First-principles data

(10-10)-oriented hexagonal NbReSi surface in P-62m, 11.9 Å thin film by PBE -> calculated VBM–CBM gap 0.0 eV [experiment: bulk NbReSi (FeTiSi type (oI36), Ima2): band gap 0 eV (a metal, no gap)]
1T-SnSe2 in P-3m1 by r²SCAN+rVV10 -> calculated VBM–CBM gap 0.6 eV [experiment: band gap 1.0 eV (1T layered hexagonal (trigonal), optical absorption)]
rhombohedral Bi2SSeTe in R3m, two-dimensional crystal, 1 ML by LDA -> calculated VBM–CBM gap 0.9 eV
(100)-oriented monoclinic Ta2WMo2 surface in C2/m, 19.6 Å thin film by PBEsol -> calculated VBM–CBM gap 0.0 eV